Formula  Space group  Case  Theory  Result  experiment
orthorhombic Co₂PtNi  Cmmm, no. 65  -  EAM (force field)  G_Hill 60.51 GPa; Young's modulus E in the Hill approximation 164.6 GPa; Poisson's ratio from the Hill-averaged bulk and shear moduli 0.360; polycrystalline longitudinal sound velocity 4.586 km/s; v_t (polycrystal) 2.147 km/s; Debye temperature (elastic) 316.5 K  -
orthorhombic Al₃As₂Sb  Imm2, no. 44  -  PET-OMat-S (machine-learned potential)  G_Hill 35.52 GPa; Young's modulus E in the Hill approximation 89.07 GPa; Poisson's ratio from the Hill-averaged bulk and shear moduli 0.254; empirical Vickers hardness estimate 5.364 GPa; polycrystalline longitudinal sound velocity 5.315 km/s; v_t (polycrystal) 3.054 km/s  -
rhombohedral NbTaCSi  R3m, no. 160  -  SevenNet-l3i5 (machine-learned potential)  G_Hill 81.20 GPa; Young's modulus E in the Hill approximation 211.5 GPa; elastic stiffness coefficient c11 264.9 GPa; elastic stiffness coefficient c12 100.3 GPa; elastic stiffness coefficient c13 153.4 GPa; elastic stiffness coefficient c33 277.4 GPa  -
GeSn2N4  I-42d  -  PET-MAD-S 1.6 (machine-learned potential)  G_Hill 62.53 GPa; Young's modulus E in the Hill approximation 157.9 GPa; elastic stiffness coefficient c11 137.9 GPa; elastic stiffness coefficient c12 100.1 GPa; elastic stiffness coefficient c13 83.60 GPa; elastic stiffness coefficient c33 193.8 GPa  -
cubic LaTl₃  Pm3̄m, no. 221  same cell size and shape as LaIn₃  PET-OMat-S (machine-learned potential)  G_Hill 23.65 GPa; Young's modulus E in the Hill approximation 62.53 GPa; elastic stiffness coefficient c11 79.19 GPa; elastic stiffness coefficient c12 48.21 GPa; elastic stiffness coefficient c44 31.40 GPa  -
rhombohedral CuAgBrI  R3m, no. 160  -  MACE-MPA-0 (machine-learned potential)  G_Hill 8.12 GPa; Young's modulus E in the Hill approximation 22.56 GPa; elastic stiffness coefficient c11 45.88 GPa; elastic stiffness coefficient c12 24.86 GPa; elastic stiffness coefficient c13 27.82 GPa; elastic stiffness coefficient c33 55.56 GPa  -
NiHgF3  Pm-3m  -  MACE-MPA-0 (machine-learned potential)  G_Hill 37.40 GPa; Young's modulus E in the Hill approximation 100.4 GPa; elastic stiffness coefficient c11 159.9 GPa; elastic stiffness coefficient c12 79.61 GPa; elastic stiffness coefficient c44 35.69 GPa; Poisson's ratio from the Hill-averaged bulk and shear moduli 0.343  -
rhombohedral stannous telluride  -  -  PET-OMat-S (machine-learned potential)  G_Hill 15.38 GPa; Young's modulus E in the Hill approximation 38.54 GPa; elastic stiffness coefficient c11 57.81 GPa; elastic stiffness coefficient c12 15.55 GPa; elastic stiffness coefficient c13 19.58 GPa; elastic stiffness coefficient c33 25.82 GPa  SnTe (Fm-3m): shear modulus = 20.8 GPa (isotropic average of measured elastic constants), Young's modulus = 51.2 GPa (ultrasonic pulse echo)
trigonal Hf₄Ta₂CN₅  P3̄m1, no. 164  -  PET-OMAD-S (machine-learned potential)  G_Hill 146.7 GPa; Young's modulus E in the Hill approximation 370.6 GPa; elastic stiffness coefficient c11 479.1 GPa; elastic stiffness coefficient c12 161.0 GPa; elastic stiffness coefficient c13 148.4 GPa; elastic stiffness coefficient c33 475.8 GPa  -
HfNbO4  R-3m  -  MACE-MPA-0 (machine-learned potential)  G_Hill 94.45 GPa; Young's modulus E in the Hill approximation 254.1 GPa; elastic stiffness coefficient c11 404.5 GPa; elastic stiffness coefficient c12 185.8 GPa; elastic stiffness coefficient c13 239.5 GPa; elastic stiffness coefficient c33 324.0 GPa  -
trigonal InBNAs  P3m1, no. 156  -  MACE-MPA-0 (machine-learned potential)  G_Hill 26.09 GPa; Young's modulus E in the Hill approximation 69.97 GPa; elastic stiffness coefficient c11 111.6 GPa; elastic stiffness coefficient c12 37.76 GPa; elastic stiffness coefficient c13 55.93 GPa; elastic stiffness coefficient c33 153.7 GPa  -
trigonal YScInN₃  P3m1, no. 156  -  PET-MAD-S 1.6 (machine-learned potential)  G_Hill 106.0 GPa; Young's modulus E in the Hill approximation 264.1 GPa; elastic stiffness coefficient c11 339.5 GPa; elastic stiffness coefficient c12 98.84 GPa; elastic stiffness coefficient c13 83.04 GPa; elastic stiffness coefficient c33 351.9 GPa  -
MnFeNi6  P4/mmm  -  MACE-MPA-0 (machine-learned potential)  G_Hill 99.37 GPa; Young's modulus E in the Hill approximation 255.2 GPa; elastic stiffness coefficient c11 289.1 GPa; elastic stiffness coefficient c12 151.0 GPa; elastic stiffness coefficient c13 153.2 GPa; elastic stiffness coefficient c33 282.4 GPa  -
zinc-blende indium mononitride  -  -  PET-OMAD-S (machine-learned potential)  G_Hill 51.67 GPa; Young's modulus E in the Hill approximation 136.9 GPa; elastic stiffness coefficient c11 169.7 GPa; elastic stiffness coefficient c12 110.9 GPa; elastic stiffness coefficient c44 75.34 GPa  -
orthorhombic osmium diselenide  Pnnm, no. 58  -  PBEsol  G_Hill 98.10 GPa; Young's modulus E in the Hill approximation 245.1 GPa  -
tetragonal MgCu₂Se₂  P4̄m2, no. 115  -  PET-MAD-S 1.6 (machine-learned potential)  G_Hill 26.25 GPa; Young's modulus E in the Hill approximation 69.38 GPa; elastic stiffness coefficient c11 104.2 GPa; elastic stiffness coefficient c12 47.15 GPa; elastic stiffness coefficient c13 51.04 GPa; elastic stiffness coefficient c33 80.50 GPa  -
zinc-blende boron monophosphide  -  -  PET-OMAD-S (machine-learned potential)  G_Hill 133.7 GPa; Young's modulus E in the Hill approximation 313.4 GPa; elastic stiffness coefficient c11 300.2 GPa; elastic stiffness coefficient c12 89.26 GPa; elastic stiffness coefficient c44 156.6 GPa; Poisson's ratio from the Hill-averaged bulk and shear moduli 0.173  shear modulus = 136 GPa, Young's modulus = 324 GPa, C11 = 315 GPa (zincblende), C12 = 100 GPa (293 K), C44 = 160 GPa (293 K), Poisson's ratio = 0.15 (polycrystal, derived from nanoindentation modulus and X-ray bulk modulus)
Sb2S3  R-3m  -  LDA  G_Hill 32.80 GPa; Young's modulus E in the Hill approximation 80.96 GPa; elastic stiffness coefficient c11 112.8 GPa; elastic stiffness coefficient c12 31.37 GPa; elastic stiffness coefficient c13 31.43 GPa; elastic stiffness coefficient c33 61.37 GPa  -
rock-salt rubidium fluoride  -  -  PBEsol  G_Hill 14.48 GPa; Young's modulus E in the Hill approximation 37.26 GPa; elastic stiffness coefficient c11 60.09 GPa; elastic stiffness coefficient c12 13.63 GPa; elastic stiffness coefficient c44 10.45 GPa  shear modulus = 12.7 GPa, Young's modulus = 33.35 GPa (NaCl structure, polycrystal, 298 K, Voigt-Reuss-Hill average of single-crystal constants, from single-crystal elastic constants), C11 = 55.25 GPa (NaCl structure, single crystal, 298 K, adiabatic, ultrasonic), C12 = 14.49 GPa (NaCl type, single crystal, 300 K, adiabatic), C44 = 9.3 GPa (NaCl type, single crystal, 298 K)
trigonal ordered Ga₀.₅In₀.₅Sb  P3m1, no. 156  -  PBE  G_Hill 22.19 GPa; Young's modulus E in the Hill approximation 56.10 GPa; elastic stiffness coefficient c11 70.55 GPa; elastic stiffness coefficient c12 26.70 GPa; elastic stiffness coefficient c13 18.97 GPa; elastic stiffness coefficient c33 86.37 GPa  -
rutile SnO2  P42/mnm  -  PBE  G_Hill 84.04 GPa; Young's modulus E in the Hill approximation 216.7 GPa; elastic stiffness coefficient c11 208.9 GPa; elastic stiffness coefficient c12 139.8 GPa; elastic stiffness coefficient c13 127.2 GPa; elastic stiffness coefficient c33 374.5 GPa  shear modulus = 101.8 GPa (cassiterite (rutile structure), 298 K, isotropic average), Young's modulus = 230 GPa (typical, dense ceramic), C11 = 262 GPa (single crystal, ultrasonic pulse superposition), C12 = 177.2 GPa (single crystal), C13 = 155.5 GPa (cassiterite (rutile structure), 298 K), C33 = 449 GPa (single crystal, ultrasonic pulse superposition)
cubic K₂TaSbO₆  Fm3̄m, no. 225  -  PBEsol  G_Hill 124.1 GPa; Young's modulus E in the Hill approximation 304.3 GPa; elastic stiffness coefficient c11 410.9 GPa; elastic stiffness coefficient c12 72.56 GPa; elastic stiffness coefficient c44 100.7 GPa; Poisson's ratio from the Hill-averaged bulk and shear moduli 0.226  -
zinc-blende Sn₀.₅Ge₀.₅  -  -  GFN1-xTB (tight binding)  G_Hill 22.66 GPa; Young's modulus E in the Hill approximation 60.90 GPa; elastic stiffness coefficient c11 86.38 GPa; elastic stiffness coefficient c12 54.30 GPa; elastic stiffness coefficient c44 28.57 GPa  -
monoclinic LiAsSe₂  C2/m, no. 12  P1̄ before relaxation  PBEsol  G_Hill 19.22 GPa; Young's modulus E in the Hill approximation 47.71 GPa; structural energy difference relative to the C2/m form 0.00 meV atom⁻¹; Poisson's ratio from the Hill-averaged bulk and shear moduli 0.241; polycrystalline longitudinal sound velocity 3.411 km/s; v_t (polycrystal) 1.991 km/s  -